Compound, Symmetry, System, Method, Computed band-gap energy [eV], expt.
vacancy-ordered double perovskite Rb2SnCl6, Fm-3m, at 1 GPa, r²SCAN, 2.97, "Rb2SnCl6 (Fm-3m) at ambient pressure: optical gap 4.42 eV (powder, diffuse reflectance)"
rhombohedral barium titanium oxide, -, at 5 GPa, HSE06, 3.47, "BaTiO3 (perovskite): band gap 3.2 eV (approximate, undoped)"